Simulation summary

[rVV10] pseudobrookite magnesium dititanate: unit-cell edge length a = 3.758 Å, b lattice parameter = 9.836 Å, lattice constant c = 10.135 Å [experiment: a = 3.745, b = 9.749, c = 9.991 Å (powder XRD, on the paper's own axes)]
[HSE] europium hexaboride [Pm-3m, #221]: unit-cell edge length a = 4.167 Å [experiment: a = 4.163 Å (cubic)]
[HSE] hexagonal PtPb: unit-cell edge length a = 4.303 Å, lattice constant c = 5.499 Å [experiment: a = 4.26, c = 5.47 Å (powder X-ray diffraction)]
[PBE0] A15 vanadium-gallium: unit-cell edge length a = 4.896 Å [experiment: a = 4.816 Å (A15)]
[vdW-DF-cx] SrMg3SiN4 [I41/a]: unit-cell edge length a = 11.546 Å, lattice constant c = 13.565 Å [experiment: a = 11.495, c = 13.512 Å (293 K, diffraction)]
[MS2] half-Heusler titanium nickel stannide [F-43m, #216]: unit-cell edge length a = 5.866 Å [experiment: a = 5.941 Å (diffraction)]
[RPBE] Re2P [Pnma, #62]: unit-cell edge length a = 5.583 Å, b lattice parameter = 2.968 Å, lattice constant c = 10.148 Å [experiment: a = 5.54, b = 2.939, c = 10.04 Å (diffraction, on the paper's own axes)]
[optB88-vdW] CdCl2-type nickel diiodide: unit-cell edge length a = 3.956 Å, lattice constant c = 19.306 Å [experiment: a = 3.892 Å (CdCl2 type)]
[RPBE] Bi7O5F11 [C2, #5]: unit-cell edge length a = 13.901 Å, b lattice parameter = 5.889 Å, lattice constant c = 9.489 Å, β angle = 96.33 degrees [experiment: a = 13.524, b = 5.529, c = 9.189 Å (293 K, powder X-ray diffraction, on the paper's own axes)]
[LAK] SmBiW2O9 [Pnma, #62]: unit-cell edge length a = 32.541 Å, b lattice parameter = 5.705 Å, lattice constant c = 4.074 Å [experiment: a = 32.38, b = 5.664, c = 3.996 Å (293 K, diffraction, on the paper's own axes)]
[revPBE+D3] Tl2O [R-3m]: unit-cell edge length a = 3.580 Å, lattice constant c = 37.694 Å [experiment: a = 3.516, c = 37.84 Å (anti-CdI2 polytype, rhombohedral)]
[r2SCAN0] Ba2ZnSi2O7 [C2/c, #15]: unit-cell edge length a = 8.401 Å, b lattice parameter = 10.704 Å, lattice constant c = 8.413 Å, β angle = 110.98 degrees
[GGA-PBE] Ba2B10O17 [P-1, #2] (remark: it relaxed far from the starting structure): unit-cell edge length a = 6.806 Å, lattice constant c = 10.293 Å, lattice angle α = 75.16 degrees, β angle = 82.48 degrees, angle between the a and b axes = 72.11 degrees
[r2SCAN+D3] lithium copper vanadate [Imma, #74]: unit-cell edge length a = 5.629 Å, b lattice parameter = 5.724 Å, lattice constant c = 8.646 Å [experiment: a = 5.652, b = 5.81, c = 8.75 Å (diffraction, on the paper's own axes)]
[DFT-LDA] MgTa2O6 [P42/mnm]: unit-cell edge length a = 4.683 Å, lattice constant c = 9.103 Å [experiment: a = 4.719, c = 9.2 Å (trirutile)]
[GGA-PBE] Hg3AsS4Br [P63mc, #186]: unit-cell edge length a = 7.562 Å, lattice constant c = 10.272 Å [experiment: a = 7.43, c = 9.364 Å (hexagonal)]
[SCAN] Na2CdGe2Se6 [Cc, #9]: unit-cell edge length a = 7.605 Å, b lattice parameter = 13.255 Å, lattice constant c = 12.176 Å, β angle = 98.44 degrees
[rVV10] zircon-type europium vanadate: unit-cell edge length a = 7.317 Å, lattice constant c = 6.453 Å [experiment: a = 7.19, c = 6.33 Å (ZrSiO4 type)]
[vdW-DF3-opt2] sulvanite Cu3NbS4 [P-43m]: unit-cell edge length a = 5.457 Å [experiment: a = 5.5 Å (X-ray diffraction)]
[r²SCAN] fcc strontium: unit-cell edge length a = 6.097 Å [experiment: a = 6.087 Å (293 K)]
[HSE] Rb2TeI6 [Fm-3m]: unit-cell edge length a = 11.846 Å
[vdW-DF2] Rh2Si [Pnma, #62]: unit-cell edge length a = 5.870 Å, b lattice parameter = 4.039 Å, lattice constant c = 7.429 Å [experiment: a = 5.41, b = 3.93, c = 7.38 Å (X-ray diffraction, on the paper's own axes)]
[r2SCAN+U] zincochromite (zinc chromite): unit-cell edge length a = 8.330 Å [experiment: a = 8.327 Å (spinel, X-ray diffraction)]
[PBE+D3] GdIn3 [Pm-3m, #221]: unit-cell edge length a = 4.597 Å [experiment: a = 4.61 Å (AuCu3 type, X-ray diffraction)]
[optB86b-vdW] orthorhombic antimony(III) selenide: unit-cell edge length a = 11.910 Å, b lattice parameter = 4.019 Å, lattice constant c = 11.477 Å [experiment: a = 11.77, b = 3.962, c = 11.62 Å (diffraction, on the paper's own axes)]
[GGA-PBE] tetragonal cerium orthovanadate [I41/amd, #141]: unit-cell edge length a = 7.379 Å, lattice constant c = 6.470 Å [experiment: a = 7.399, c = 6.496 Å (zircon)]
[r²SCAN] RuSe2 [Pa-3]: unit-cell edge length a = 5.968 Å [experiment: a = 5.933 Å (pyrite)]
[revPBE] TlInP2Se6 [P-1, #2] (remark: it relaxed far from the starting structure): unit-cell edge length a = 6.720 Å, b lattice parameter = 9.302 Å, lattice constant c = 13.406 Å, lattice angle α = 110.42 degrees, β angle = 98.13 degrees, angle between the a and b axes = 98.43 degrees
[BEEF-vdW] FeB-type YPt: unit-cell edge length a = 7.062 Å, b lattice parameter = 4.571 Å, lattice constant c = 5.609 Å
[revPBE] ordered chalcopyrite zinc tin diphosphide: unit-cell edge length a = 5.744 Å, lattice constant c = 11.509 Å [experiment: a = 5.65, c = 11.3 Å]
[r2SCAN+rVV10] orthorhombic calcium metagermanate perovskite: unit-cell edge length a = 5.270 Å, b lattice parameter = 7.431 Å, lattice constant c = 5.249 Å [experiment: a = 5.27 Å (single crystal, 295 K, single-crystal XRD, on the paper's own axes)]
[OFR2] SbAs [R3m]: unit-cell edge length a = 4.047 Å, lattice constant c = 10.716 Å [experiment: a = 4.066, c = 10.889 Å (single crystal, 295 K, single-crystal X-ray diffraction)]